According to r2SCAN+U, Li11Co7Mn2O20 [P-1] has a volume per atom of 8.0 Å³ per atom. At the DFT (r2SCAN) level, HfNi$_3$Rh$_3$B$_3$ [P6$_3$mc] shows a volume per atom of 11.1 Å³ per atom. According to DFT (r2SCAN), Ba$_2$Sb [P4/nmm] has a volume per atom of 43.5 Å³ per atom. In experiments on La2O2S (P-3m1), the volume is 19.70 Å³/atom (diffraction). At the DFT (r2SCAN) level, La$_2$O$_2$S [Pnnm] shows a volume per atom of 19.9 Å³ per atom. At the r2SCAN+U level, Ba$_3$Ni$_2$NbO$_9$ [Cm] shows a volume per atom of 13.7 Å³ per atom. At the DFT (r2SCAN) level, LaEuIn$_4$ [P6$_3$/mmc] shows a volume per atom of 28.8 Å³ per atom. According to DFT (r2SCAN), Be$_2$NH [Pna2$_1$] has a volume per atom of 7.5 Å³ per atom. According to DFT (r2SCAN), NaPbTiOsO$_6$ [Cm] has a volume per atom of 11.8 Å³ per atom. Experimentally, CsHgBr3 (Pm-3m) has a volume of 38.42 Å³/atom (diffraction). At the r2SCAN+rVV10 level, CsHgBr$_3$ [Pm$\bar{3}$m] shows a volume per atom of 34.2 Å³ per atom. According to DFT (r2SCAN), U$_2$Rh$_6$B [Fm$\bar{3}$m] has a volume per atom of 15.2 Å³ per atom. At the r2SCAN+U level, MgV$_5$O$_6$ [R$\bar{3}$m] shows a volume per atom of 9.9 Å³ per atom. According to r2SCAN+rVV10, BaTaO$_2$(OH)$_3$ [P1] has a volume per atom of 10.7 Å³ per atom.